Computed values

| Formula | Symmetry | System | Functional | Remark | Result | measured |
|---|---|---|---|---|---|---|
| Al2B2P3Sb | P3m1 | - | DFT-PBEsol | - | volume 16.6 A^3/atom | - |
| RuO4 | C2/c | +2% biaxial (001) strain at constant perpendicular cell length | HSE06+D3 | - | computed band gap 3.94 eV | - |
| W2S3Se | R3m | (0001) in-plane biaxial strain of -2.4% | rVV10 | - | volume 18.6 A^3/atom | - |
| Fe9Co2Ni | P4/mmm | - | DFT-HSE06 | - | incompressibility 161 GPa | - |
| CH3Cl3Sn | Pnma | - | DFT (LDA) | doubtful | harmonic mean of the directional hole effective masses 2.072 m₀ | - |
| TaMoSi2 | R-3m | - | PET-MAD-S 1.6 (machine-learned potential) | - | incompressibility 160 GPa | - |
| La3Ni2O6 | I4/mmm | +1.2% biaxial strain in the (001) plane | SevenNet-0 (machine-learned potential) | - | volume 14.3 A^3/atom | unstrained La3Ni2O6 (I4/mmm): volume = 13.83 Å³/atom (298 K, diffraction) |
| TiZrVTe6 | Cm | - | PBEsol+DMFT | - | maximum long-time d-shell magnetic moment in the paramagnetic phase 1.813 μ_B; largest instantaneous d-shell magnetic moment 2.431 μ_B; quasiparticle mass enhancement 2.534 | - |
| W3VS6Se2 | P3m1 | at 2 gigapascals | r2SCAN+D3(BJ) | - | magnetization M 0.08 Bohr magnetons per atom | - |
| KRhF6 | R-3 | - | DFT-r2SCAN | - | density 3.765 g/cc; mean nearest-neighbor separation 1.991 Å | - |
| Mg2SbAs3 | Cmc21 | - | DFT-r2SCAN | - | isotropic shear modulus μ (Hill approximation) 20.10 GPa; Young's modulus E in the Hill approximation 53.16 GPa; νH 0.322; vL (polycrystal) 4.396 km s⁻¹; vt (polycrystal) 2.252 km s⁻¹ | - |
| NaScS2 | R-3m | +3% uniaxial strain along [11-20], other dimensions held | DFT-HSE06 | - | computed minimum direct band gap 3.516 eV | - |